Compound & Space group & System & experiment & Theory & Remark & Result \\
\hline
BeCdSSe & P3m1 & -2.25% biaxial strain in the (0001) plane & - & GLLB-SC & - & hole effective mass (harmonic mean over directions) 0.436 m0 \\
WHfN$_{2}$ & P$\bar{6}$m2 & lattice fixed to that of WMoN$_{2}$ & - & DFT (r2SCAN) & doubtful & bare c-axis plasma frequency ω$_{p}$,c 0.969 eV \\
InScAl2N4 & I-4 & - & - & DFT (PBEsol) & doubtful & hole effective mass (harmonic mean over directions) 1.546 m0 \\
rutile SnO2 & P42/mnm & at 1.5 GPa & SnO2 (P42/mnm) at ambient pressure: bulk modulus = 212.3 GPa (adiabatic) & DFT (PBEsol) & - & bulk modulus B$_{0}$ 198 GPa \\
cubic AlN & F$\bar{4}$3m & - & band gap = 5.34 eV (zinc blende, indirect) & DFT (LDA) & - & calculated VBM–CBM gap 3.2 eV \\
cubic Na$_{2}$S & - & -1% biaxial strain parallel to (001) & - & HSE06@PBE & - & calculated minimum direct band gap 3.540 eV \\
InAlPAs & P3m1 & +2.4% biaxial strain parallel to (0001) & - & HSE06@PBE & - & calculated VBM–CBM gap 1.7 eV \\
Mo$_{3}$ZrN$_{4}$ & P$\bar{6}$m2 & - & - & SevenNet-0 (machine-learned potential) & - & wavenumber of the lowest-lying optical phonon at the Brillouin zone centre (negative if imaginary) 45.52 cm^-1 \\
GaAlN2 & P4/mmm & - & - & HSE06@PBE & - & calculated VBM–CBM gap 2.4 eV \\
c-BP & - & - & BP (F-43m): smallest direct gap = 4.25 eV (film, photo- and electroreflectance) & WC & - & calculated minimum direct band gap 3.404 eV \\
C15 TaV$_{2}$ & Fd$\bar{3}$m & +1% biaxial strain parallel to (001) & - & DFT (PBEsol) & - & phonon-limited in-plane resistivity ρ$_{ab}$ at 300 K 90.05 micro-ohm cm; phonon-limited resistivity along the c axis at 300 K 82.71 micro-ohm cm; EPC constant λ 0.888; mean free path of electrons at 300 K 1.650 nm \\
hexagonal close-packed Os & - & - & C13 = 217.8 GPa (single crystal, 300 K), C33 = 819.9 GPa (single crystal, 300 K), C44 = 270 GPa (single crystal), Poisson's ratio = 0.25 (hexagonal, 293 K), longitudinal speed of sound = 5750 m/s (polycrystal, 293 K), transverse speed of sound = 3340 m/s, or 3.34 km/s (hcp) & DFT (PBE) & - & elastic tensor component C$_{13}$ 226.3 GPa; elastic tensor component C$_{33}$ 825.4 GPa; elastic tensor component C$_{44}$ 252.9 GPa; polycrystalline Poisson's ratio ν (Hill average) 0.237; longitudinal sound velocity v$_{l}$ (polycrystalline) 5.836 km s⁻¹; S-wave velocity of the polycrystalline material 3.425 km s⁻¹ \\
Hf$_{2}$Pd & I4/mmm & +0.5% biaxial strain parallel to (001) & - & DFT (PBEsol) & - & wavenumber of the lowest-lying optical phonon at the Brillouin zone centre (negative if imaginary) 115.6 cm^-1; phonon-limited in-plane resistivity ρ$_{ab}$ at 300 K 14.73 micro-ohm cm; phonon-limited resistivity along the c axis at 300 K 16.69 micro-ohm cm; EPC constant λ 0.319; mean free path of electrons at 300 K 8.937 nm \\
ScYGaN3 & P3m1 & - & - & DFT (PBEsol) & - & bulk modulus B$_{0}$ 195 GPa \\
1T-SnS$_{2}$ & - & -1.5% biaxial strain parallel to (0001) & - & PBE+D3(BJ) & - & hole effective mass (harmonic mean over directions) 1.044 m0; Hill shear modulus 23.70 GPa; polycrystalline Young's modulus (Hill) 59.12 GPa; elastic tensor component C$_{11}$ 139.4 GPa; elastic tensor component C$_{12}$ 37.70 GPa \\
Heusler TiNi2Ga & Fm-3m & - & - & PET-OMAD-S (machine-learned potential) & - & Hill shear modulus 50.27 GPa; polycrystalline Young's modulus (Hill) 137.2 GPa; elastic tensor component C$_{11}$ 194.4 GPa; elastic tensor component C$_{12}$ 156.9 GPa; elastic tensor component C$_{44}$ 94.88 GPa; polycrystalline Poisson's ratio ν (Hill average) 0.365 \\
TaMoN & P3m1 & - & - & DFT (r2SCAN) & - & θ$_{D}$ from elastic constants 385.7 K \\
quartz (SiO$_{2}$) & P3$_{1}$21 & uniaxial strain ε = +3.6% along [0001] & unstrained SiO2 (low quartz (α-quartz), P3121): a = 4.913 Å; unstrained SiO2 (α-quartz (low quartz), P3121): density = 2.65 g/cm³ & DFT (PBEsol) & - & lattice parameter a 4.953 Å; c-axis length 5.650 Å; ρ 2.494 g/cc; average nearest-neighbor distance 1.622 Å; shortest Si–X distance (X in the first shell) 1.622 Å; longest center-to-vertex distance in the Si coordination polyhedron 1.625 Å \\
BeZnS2 & P-4m2 & -3.6% uniaxial strain along [001] & - & MACE-MPA-0 (machine-learned potential) & - & cell volume per atom 17 Å3/atom \\
TiSi3C4 & P-4m2 & - & - & DFT (PBEsol) & - & θ$_{D}$ from elastic constants 788.0 K \\
YSi$_{2}$ & R$\bar{3}$m & lattice fixed to that of CaSi$_{2}$ & - & DFT (PBE) & - & density of states N(E) averaged over approximately E$_{F}$ ± 0.2 eV 0.457 states/eV per atom; Fermi velocity averaged over the Fermi surface 5.362 10⁵ m/s \\
Nb$_{3}$Mo & Fm$\bar{3}$m & - & Nb3Mo (alloy, Im-3m): Debye temperature = 305 K (calorimetric, low-temperature specific heat) & PET-OMAD-S (machine-learned potential) & - & S-wave velocity of the polycrystalline material 1.994 km s⁻¹; θ$_{D}$ from elastic constants 262.0 K \\
antifluorite K$_{2}$Se & - & at 1 GPa & K2Se (Fm-3m) at ambient pressure: volume = 37.69 Å³/atom (diffraction) & DFT (PBEsol) & - & cell volume per atom 35 Å3/atom \\
zinc-blende GaSb & F-43m & - & - & DFT (LDA) & - & cell volume per atom 28 Å3/atom \\